{"compound": "Ta4Nb2C3", "space_group": "#157", "method": "optPBE-vdW", "density of states within about 0.4 eV of the Fermi level [states/eV per atom]": 0.330}
{"compound": "UPTe", "space_group": "#139", "method": "PBEsol", "density of states within about 0.4 eV of the Fermi level [states/eV per atom]": 2.010, "spin polarisation near the Fermi level [%]": 62.59, "largest spin moment on one atom [μB]": 1.319, "measured": "ordered moment 1.44 μB (for U, at liquid helium temperature, by neutron diffraction)"}
{"compound": "TiNbGa6", "space_group": "#123", "system": "Pb incorporated on the Ga sublattice (Pb_Ga) (next to 8 Ga and 4 Nb), 1 out of 24", "method": "r2SCAN", "density of states within about 0.4 eV of the Fermi level [states/eV per atom]": 0.247}
{"compound": "TiFe2Co5", "space_group": "#139", "method": "r2SCAN", "remark": "doubtful", "density of states within about 0.4 eV of the Fermi level [states/eV per atom]": 0.716, "spin polarisation near the Fermi level [%]": -21.56, "largest spin moment on one atom [μB]": 3.056}
{"compound": "RuRh2Ga3", "space_group": "P-3m1", "system": "neutral Ru vacancy, 36-atom cell", "method": "SOGGA11", "density of states within about 0.4 eV of the Fermi level [states/eV per atom]": 0.283}
{"compound": "SrCu3Si2", "space_group": "#194", "method": "HISS", "density of states within about 0.4 eV of the Fermi level [states/eV per atom]": 0.295}
{"compound": "Mo2C", "space_group": "P-31m", "method": "PBEsol", "density of states within about 0.4 eV of the Fermi level [states/eV per atom]": 0.650}
{"compound": "Sc4Hf3TaN8", "space_group": "#166", "system": "P incorporated on the N sublattice (P_N) (next to 3 Hf and 3 Sc), 1 out of 16", "method": "HSE06", "density of states within about 0.4 eV of the Fermi level [states/eV per atom]": 0.214}
{"compound": "YCu3Al2", "space_group": "#191", "method": "PBEsol", "density of states within about 0.4 eV of the Fermi level [states/eV per atom]": 0.450}
{"compound": "La3Pt4", "space_group": "#148", "system": "Lu incorporated on the La sublattice (Lu_La), 1 out of 12", "method": "HSE06", "density of states within about 0.4 eV of the Fermi level [states/eV per atom]": 0.402}
{"compound": "In7As2Sb5", "space_group": "#12", "system": "neutral Sb vacancy defect (Vac_Sb) (site 2 of 3), supercell size: 42 atoms", "method": "PBEsol", "density of states within about 0.4 eV of the Fermi level [states/eV per atom]": 0.512}
{"compound": "Pt3Al", "space_group": "#221", "system": "Pd incorporated on the Al sublattice (Pd_Al), 25% Pd doping", "method": "MS0", "density of states within about 0.4 eV of the Fermi level [states/eV per atom]": 0.783}
{"compound": "MnO2 (manganese(IV) oxide)", "space_group": "#58", "method": "HSE06", "density of states within about 0.4 eV of the Fermi level [states/eV per atom]": 0.000, "largest spin moment on one atom [μB]": 2.649, "measured": "MnO2 (rutile, P42/mnm): ordered moment 2.34 μB (for Mn, neutron scattering)"}
{"compound": "ScIr2Ga4", "space_group": "#166", "system": "Si incorporated on the Ga sublattice (Si_Ga) (10-fold site), 1 out of 16", "method": "PBEsol", "density of states within about 0.4 eV of the Fermi level [states/eV per atom]": 0.427}
{"compound": "Ru2Co2PtAl5", "space_group": "#99", "method": "r2SCAN", "density of states within about 0.4 eV of the Fermi level [states/eV per atom]": 0.415, "spin polarisation near the Fermi level [%]": 1.99, "largest spin moment on one atom [μB]": 0.649}
{"compound": "K2RuF6", "space_group": "#164", "system": "neutral F vacancy defect (Vac_F), supercell size: 27 atoms", "method": "LDA", "density of states within about 0.4 eV of the Fermi level [states/eV per atom]": 0.479, "spin polarisation near the Fermi level [%]": -92.94, "net spin moment of the cell [μB]": 6.995, "largest spin moment on one atom [μB]": 2.393}
{"compound": "Mo6PtAl", "space_group": "#115", "system": "neutral Pt vacancy defect (Vac_Pt), supercell size: 32 atoms", "method": "HSE06", "density of states within about 0.4 eV of the Fermi level [states/eV per atom]": 0.559}
{"compound": "Ca2MnFe3C4", "space_group": "#5", "method": "PBEsol", "density of states within about 0.4 eV of the Fermi level [states/eV per atom]": 0.506, "energy of mixing from CaFe2C2 and CaMn2C2 in the Fddd structure [meV/atom]": -5.364}
{"compound": "Ni3AgAl4", "space_group": "P4/mmm", "system": "Co substituting for Ni (site 1 of 2), 1 in 12", "method": "GAM", "density of states within about 0.4 eV of the Fermi level [states/eV per atom]": 0.401}
{"compound": "HfNi2Si2", "space_group": "#139", "system": "Cu incorporated on the Si sublattice (Cu_Si), 1 out of 10", "method": "vdW-DF-cx", "density of states within about 0.4 eV of the Fermi level [states/eV per atom]": 0.607}
{"compound": "Mg2ScWO6", "space_group": "#146", "system": "Ca incorporated on the Mg sublattice (Ca_Mg) (site 2 of 2), 1 out of 8", "method": "r²SCAN+D3(BJ)-ATM+SOC", "density of states within about 0.4 eV of the Fermi level [states/eV per atom]": 0.469}
{"compound": "Ag2Zn7", "space_group": "#162", "method": "EV93", "density of states within about 0.4 eV of the Fermi level [states/eV per atom]": 0.285}
{"compound": "V6Ga2C", "space_group": "#139", "method": "PBEsol", "remark": "doubtful: the average over energy may be far from the value at the Fermi level itself, and can even change the other way", "density of states within about 0.4 eV of the Fermi level [states/eV per atom]": 0.769}
{"compound": "Hf6PtIn2", "space_group": "#189", "system": "neutral In-on-Hf antisite (In_Hf) (14-fold site), supercell size: 27 atoms", "method": "r2SCAN", "density of states within about 0.4 eV of the Fermi level [states/eV per atom]": 0.747}
{"compound": "Ca3Mg2Ag", "space_group": "#123", "system": "neutral Ca vacancy defect (Vac_Ca) (13-fold site), supercell size: 24 atoms", "method": "LDA", "density of states within about 0.4 eV of the Fermi level [states/eV per atom]": 0.789}
{"compound": "B1 hafnium(IV) carbide", "system": "Pd incorporated on the Hf sublattice (Pd_Hf), 12.5% Pd doping", "method": "optB88-vdW", "density of states within about 0.4 eV of the Fermi level [states/eV per atom]": 0.164}
{"compound": "ordered Nb0.6Ta0.4N", "space_group": "#8", "method": "rSCAN", "density of states within about 0.4 eV of the Fermi level [states/eV per atom]": 0.097}
{"compound": "Hf4N5", "space_group": "#87", "system": "neutral Hf vacancy defect (Vac_Hf), supercell size: 36 atoms", "method": "PBEsol", "density of states within about 0.4 eV of the Fermi level [states/eV per atom]": 0.009}
{"compound": "Zr2Ta2WC5", "space_group": "#8", "method": "PBEsol", "density of states within about 0.4 eV of the Fermi level [states/eV per atom]": 0.299}
{"compound": "Fe2Co2PtNi3", "space_group": "Pmm2", "system": "neutral Pt vacancy, 32-atom cell", "method": "PBEsol", "density of states within about 0.4 eV of the Fermi level [states/eV per atom]": 0.886, "spin polarisation near the Fermi level [%]": -46.45, "net spin moment of the cell [μB]": 44.17, "largest spin moment on one atom [μB]": 2.941}
{"compound": "L12 TiRh3", "system": "Zr incorporated on the Ti sublattice (Zr_Ti), 25% Zr doping", "method": "HSE06", "density of states within about 0.4 eV of the Fermi level [states/eV per atom]": 0.579}
{"compound": "MnPd3", "space_group": "#194", "system": "neutral Pd vacancy defect (Vac_Pd), supercell size: 24 atoms", "method": "HSE12s", "density of states within about 0.4 eV of the Fermi level [states/eV per atom]": 0.408, "spin polarisation near the Fermi level [%]": -44.23, "net spin moment of the cell [μB]": 30.35, "largest spin moment on one atom [μB]": 4.601}